Computed values

| crystal | space group | case | measured | functional | remark | result |
|---|---|---|---|---|---|---|
| V3Ga | Cmmm, #65 | - | - | r2SCAN | - | average volume per atom 13.6 Å³/atom |
| ordered Hf0.25Zr0.25Ti0.5S2 | Pm, #6 | -3.6% biaxial strain in the (001) plane | - | PBEsol | - | calculated smallest direct gap 0.338 eV |
| Y3Sc2InN6 | Pm | +1.8% shear strain between [100] and [010] | - | PBE | - | effective mass of electrons 0.25 m_0 |
| ScGe2SbTe5 | P3m1, #156 | -1% uniaxial strain along [1-100] | - | rev-vdW-DF2 | - | a-axis lattice constant 4.185 Å; lattice parameter c 17.12 Å; ρ_calc 6.037 g/cm3; average nearest-neighbor distance 2.919 Å; distance from scandium to the closest atom in its first coordination shell 2.880 Å; maximum first-shell bond length around scandium 3.016 Å |
| Ba2TiNbO6 | P4/mmm | -2% biaxial strain in the (001) plane | - | r2SCAN | - | calculated Eg 0.00 eV |
| defect stannite ZnGa2S4 | - | - | - | vdW-DF2 | doubtful: it includes the strain energy of another functional's geometry | energy relative to the I-4 phase 7.45 meV per atom |
| GeTe | - | freestanding sheet | - | PBEsol | - | VBM depth below vacuum 4.09 eV |
| KLaRu2O6 | Amm2 | +3% biaxial strain in the (001) plane | - | PBEsol | - | calculated Eg 0.00 eV |
| In2GaAl3N6 | P31m, #157 | +2.4% uniaxial strain along [0001] | - | PBE | - | average volume per atom 12.7 Å³/atom |
| zincblende CdTe | F-43m, #216 | +0.5% uniaxial strain along [001] | unstrained CdTe (F-43m): volume 34.01 Å³/atom (diffraction) | SCAN | - | average volume per atom 34.5 Å³/atom |
| GeSi11 | C2, #5 | - | - | GFN1-xTB (tight binding) | - | hole effective mass mh* harmonically averaged over directions 0.289 m_0; arithmetic mean of the Voigt and Reuss shear moduli 45.65 GPa; Young's modulus (Voigt–Reuss–Hill average) 115.6 GPa; νH 0.267; empirical-model Hv 6.893 GPa |
| trigonal GeSb4Te7 | - | +2% biaxial strain in the (0001) plane, other dimensions held | - | rVV10 | - | average nearest-neighbor distance 3.103 Å; distance from antimony to the closest atom in its first coordination shell 3.083 Å; maximum first-shell bond length around antimony 3.283 Å |